Simulation summary

hybrid DFT (HSE06) predicts that CsK2Au3Bi2 (space group R-3m) (on the lattice of CsRb2Au3Bi2) has a theoretical smallest direct gap of 1.446 eV.

M08-SO gives ordered Zn0.5Hg0.5Te (space group #156) (+3% equibiaxial strain in (11-20), other strain components zero) a theoretical smallest direct gap of 1.826 eV.

DFT (r2SCAN) gives ordered GaP0.8Sb0.2 (space group #160) (at a pressure of 4.5 GPa) a theoretical smallest direct gap of 0.289 eV.

hybrid DFT (HSE06) gives ordered Si0.5Ge0.125Sn0.375 (space group #3) (ε_[001] = +1.2%, uniaxial) (remark: doubtful) a theoretical smallest direct gap of 0.249 eV.

M05-2X gives Tl2TiBr6 (space group #12) a theoretical smallest direct gap of 5.464 eV.

DFT-PBEsol gives CsKRb2Mg4P4 (space group #107) ((100) in-plane biaxial strain of +1%) a theoretical smallest direct gap of 1.566 eV.

HSE06+D3(BJ) gives antimony(III) sulfide (space group #31) a theoretical smallest direct gap of 2.306 eV. In experiments on Sb2S3 (Pnma), the smallest direct gap is 1.72 eV (single crystal, optical absorption).

M06-SX predicts that Be2Zn3Se4Te (space group #160) has a theoretical smallest direct gap of 2.667 eV.

HSE12 gives B3AlP3As (space group Amm2) (at 3 GPa) a theoretical smallest direct gap of 1.014 eV.

GW (G₀W₀@r2SCAN) predicts that PbCdSe2 (space group #166) (ε_[0001] = +2%, uniaxial) has a theoretical smallest direct gap of 1.415 eV.

EV93 gives ordered Mg0.75Zn0.25O (space group #215) a theoretical smallest direct gap of 3.247 eV.

hybrid DFT (HSE06) gives cadmium carbodiimide (space group #166) (+1.6% equibiaxial strain in (11-20), other strain components zero) a theoretical smallest direct gap of 3.549 eV, an energy relative to the unstrained cell of 5.093 meV/atom and a mean in-plane stress, positive in tension of 3.919 GPa.

HISS+SOC predicts that LiSrSb (space group #129) has a theoretical smallest direct gap of 1.266 eV, a hole mass (harmonic mean over directions) of 0.264 m_e, a shear modulus (Hill average) of 26.24 GPa, a Young's modulus (Hill average) of 63.27 GPa, an elastic constant C11 of 78.55 GPa and an elastic constant C12 of 13.60 GPa.

hybrid DFT (HSE06) gives ordered Ba0.25Ca0.75S (space group #65) ([001]–[100] shear strain: +1.5%) a theoretical smallest direct gap of 3.207 eV.

r2SCAN+rVV10 predicts that molybdenum(IV) telluride (space group #187) ((0001) in-plane biaxial strain of +1%) has a theoretical smallest direct gap of 1.067 eV. In experiments on unstrained MoTe2 (P63/mmc), the smallest direct gap is 1.03 eV (room-temperature photoluminescence).

hybrid DFT (HSE06) predicts that BeCuAs (space group #166) (in the unit cell of BeCuP) has a theoretical smallest direct gap of 2.204 eV.

hybrid DFT (HSE06) predicts that Ag2ZnSiS2Te2 (space group Fmm2) has a theoretical smallest direct gap of 0.970 eV.

evGW0@r2SCAN gives K2MgZrS4 (space group #10) a theoretical smallest direct gap of 2.965 eV.

DFT-PBEsol predicts that Tl2H2I3Br (space group #42) has a theoretical smallest direct gap of 1.667 eV.

HSE06+D3 predicts that 2H-tungsten(IV) selenide (space group #194) ([11-20]–[1-100] shear strain: +1.2%) has a theoretical smallest direct gap of 2.039 eV, an energy relative to the unstrained cell of 0.783 meV/atom and a shear stress of 1.037 GPa. When unstrained WSe2 (2H, P63/mmc) is measured, the smallest direct gap is 1.73 eV.

DD-RSH-CAM gives ordered Sc0.5Ga0.5N (space group #12) a theoretical smallest direct gap of 2.867 eV.

HSEsol gives indium gallium zinc oxide (space group #160) ((10-10) in-plane biaxial strain of +1%) a theoretical smallest direct gap of 2.743 eV. In the lab, unstrained InGaZnO4 (R-3m) shows a band gap of 3.27 eV (powder, optical gap).

HSE06+D3 gives Li2HfI6 (space group #148) a theoretical smallest direct gap of 3.157 eV.

hybrid DFT (HSE06) predicts that ordered Sn0.5Ge0.5O (space group #129) (ε_[100] = +2%, uniaxial) has a theoretical smallest direct gap of 2.665 eV.